Calculated properties

## K2LiRhF6 (Fm-3m)
DFT-r2SCAN results
volume: 12.8 Å³ per atom

## Ga3PdPt2LaCa2 (Amm2)
DFT-r2SCAN results
volume: 20.5 Å³ per atom

## RhSnS (P21/c)
SCAN results
volume: 18.5 Å³ per atom

## Cu4Pt5Rh (P4/mmm)
MACE-MPA-0 (machine-learned potential) results
volume: 14.1 Å³ per atom

## Ni3Pt3Ge4 (Cm), pressure: 2.5 GPa
DFT-PBEsol results
volume: 14.2 Å³ per atom

## Bi2Pb7 (P-31m), under biaxial strain of -1.6% in the (0001) plane
DFT-PBEsol results
volume: 29.7 Å³ per atom

## ruthenium diselenide (P-3m1)
r2SCAN+D3(BJ) results
volume: 19.3 Å³ per atom
lab value: RuSe2 (Pa-3): volume = 17.42 Å³/atom (diffraction)

## Co4RuZr (F-43m), under biaxial strain of -2% in the (001) plane
DFT-PBEsol results
volume: 12.2 Å³ per atom

## TaCoAg (Cmcm), -0.8% uniaxial strain along [010]
PET-MAD-S 1.6 (machine-learned potential) results
volume: 14.9 Å³ per atom

## ZrCuLa3S7 (P6_3), under biaxial strain of -2.4% in the (10-10) plane
PET-MAD-S 1.6 (machine-learned potential) results
remark: doubtful
volume: 23.5 Å³ per atom

## CsPbCO3H (P-6m2)
PET-OMat-S (machine-learned potential) results
volume: 18.5 Å³ per atom

## InB3P4 (P-4m2)
MACE-MPA-0 (machine-learned potential) results
volume: 14.4 Å³ per atom

## W3VHf2 (P4/mmm)
DFT-HSE06 results
volume: 17.1 Å³ per atom

## Ga4CdAs4Se (Cm)
SevenNet-0 (machine-learned potential) results
volume: 24.8 Å³ per atom

## caesium manganese bromide (P6_3/mmc), under biaxial strain of +1% in the (0001) plane
DFT-PBEsol results
remark: not the ground state
volume: 32.1 Å³ per atom
lab value: unstrained CsMnBr3 (P63/mmc): volume = 32.76 Å³/atom (diffraction)

## Cs2La2TeSe3 (P3m1)
optPBE-vdW results
volume: 38.4 Å³ per atom

## AgPd2Ge (P4/mmm)
MACE-MPA-0 (machine-learned potential) results
volume: 15.9 Å³ per atom

## GaMnSi (Pnma)
HSEsol results
volume: 11.7 Å³ per atom

## Ni5Ru4 (I4/m)
DFT-r2SCAN results
remark: doubtful
volume: 12.2 Å³ per atom

## BaSiO3 (P212121), -2.4% biaxial strain in the (001) plane
PET-OMAD-S (machine-learned potential) results
volume: 15.5 Å³ per atom

## AlNi3S4 (I-42m)
DFT-PBEsol results
volume: 16.2 Å³ per atom

## MgZrPdZn (F-43m)
M06-SX results
volume: 17.4 Å³ per atom

## CsRbK2Pt2Te4 (C2)
PET-OMat-S (machine-learned potential) results
volume: 36.1 Å³ per atom

## Au3Nb4 (P6/mmm)
HISS results
volume: 17.7 Å³ per atom

## NiCuRb2F6 (Fm-3m)
DFT-PBEsol results
remark: doubtful
volume: 13.3 Å³ per atom

## C10H6O6 (C2/c), at 3 GPa
r2SCAN+D3(BJ) results
volume: 8.6 Å³ per atom
lab value: C10H6O6 (C2/c) at ambient pressure: volume = 10.47 Å³/atom (296 K, diffraction)

## InV2O6 (C2/m), under biaxial strain of +1.5% in the (001) plane
PET-OMat-S (machine-learned potential) results
volume: 12.1 Å³ per atom

## Sn2CaS3 (P-3m1)
DFT-r2SCAN results
volume: 24.5 Å³ per atom

## tricalcium tungstate (Fm-3m), pressure: 3 GPa
DFT-r2SCAN results
volume: 13.5 Å³ per atom
lab value: Ca3WO6 (P21/c) at ambient pressure: volume = 12.91 Å³/atom (diffraction)

## SnY2 (P4/nmm)
DFT-HSE06 results
volume: 29.2 Å³ per atom

## CaCsSbCl6 (P312), under biaxial strain of -0.5% in the (0001) plane
optB88-vdW results
volume: 35.1 Å³ per atom

## CBrAs (R3m), -0.5% biaxial strain in the (0001) plane
DFT (LDA) results
volume: 24.7 Å³ per atom